Calculated properties

GGA-PBE run on BaSrNBr (space group R3m) (remark: without LO-TO splitting) finished: highest phonon wavenumber at q = 0 (without LO–TO splitting) = 355 cm^-1
LDA run on zinc germanium dinitride (ZnGeN2) (space group No. 187) (remark: without LO-TO splitting) finished: highest phonon wavenumber at q = 0 (without LO–TO splitting) = 672 cm^-1 [measured: ZnGeN2 (Pna21): highest zone-centre phonon 785.9 cm⁻¹ (single crystal, polarized micro-Raman)]
LDA run on In3PAs2 (space group P3m1) (remark: without LO-TO splitting) finished: highest phonon wavenumber at q = 0 (without LO–TO splitting) = 317 cm^-1
PET-OMat-S (machine-learned potential) run on actinium mononitride (AcN) (space group No. 186), biaxial ε∥ = -0.75%, (0001) plane (remark: without LO-TO splitting) finished: highest phonon wavenumber at q = 0 (without LO–TO splitting) = 409 cm^-1
rigid-ion Morse (force field) run on tetragonal perovskite barium metatitanate (remark: doubtful; without LO-TO splitting) finished: highest phonon wavenumber at q = 0 (without LO–TO splitting) = 644 cm^-1 [measured: highest zone-centre phonon 515 cm⁻¹ (single crystal, Raman)]
PBE+D4 run on carbon (C) (space group No. 227) (remark: without LO-TO splitting) finished: highest phonon wavenumber at q = 0 (without LO–TO splitting) = 1305 cm^-1 [measured: highest zone-centre phonon 1332 cm⁻¹ (diamond, single crystal, Raman)]
MACE-MPA-0 (machine-learned potential) run on Pb7C (lead carbide) (space group No. 38) (remark: doubtful: it relaxed to a cell whose proportions differ from the given one's by over 8%; without LO-TO splitting) finished: highest phonon wavenumber at q = 0 (without LO–TO splitting) = 359 cm^-1
PBE+D3(BJ) run on WSSe (space group No. 164), +1.2% axial strain in the [1-100] direction (remark: without LO-TO splitting) finished: highest phonon wavenumber at q = 0 (without LO–TO splitting) = 420 cm^-1 [measured: WSSe (Janus 2H-type monolayer, P3m1): highest zone-centre phonon 420 cm⁻¹ (monolayer, 298 K, Raman)]
REBO (force field) run on moly disulfide (MoS2), free-standing 2D crystal, uniaxial Δa/a0 = +1%, with a the shortest lattice vector (remark: without LO-TO splitting) finished: highest phonon wavenumber at q = 0 (without LO–TO splitting) = 502 cm^-1
PET-MAD-S 1.6+D3(BJ) (machine-learned potential) run on CdZnF4 (space group Cmmm), at 9 GPa (remark: without LO-TO splitting) finished: highest phonon wavenumber at q = 0 (without LO–TO splitting) = 573 cm^-1
optB86b-vdW run on HfNiSi (space group F-43m) (remark: without LO-TO splitting) finished: highest phonon wavenumber at q = 0 (without LO–TO splitting) = 305 cm^-1
GGA-PBE run on α-cristobalite SiO2 (space group P41212), -0.5% uniaxial strain along [001] (remark: without LO-TO splitting) finished: highest phonon wavenumber at q = 0 (without LO–TO splitting) = 1171 cm^-1 [measured: unstrained SiO2 (P41212): highest zone-centre phonon 1196 cm⁻¹ (powder, infrared spectroscopy)]
rigid-ion Morse (force field) run on MgMnO2 (magnesium manganese oxide) (space group No. 166) (remark: not the ground state; without LO-TO splitting) finished: highest phonon wavenumber at q = 0 (without LO–TO splitting) = 649 cm^-1
GGA-PBEsol run on InAlSb2 (indium aluminum antimonide) (space group No. 115), +2.4% strain along [001], no Poisson relaxation (remark: without LO-TO splitting) finished: highest phonon wavenumber at q = 0 (without LO–TO splitting) = 304 cm^-1
MACE-MPA-0 (machine-learned potential) run on PbZnS2 (lead zinc sulfide) (space group No. 156) (remark: without LO-TO splitting) finished: highest phonon wavenumber at q = 0 (without LO–TO splitting) = 275 cm^-1
Stillinger-Weber (force field) run on HgZnSTe (space group No. 160) (remark: without LO-TO splitting) finished: highest phonon wavenumber at q = 0 (without LO–TO splitting) = 400 cm^-1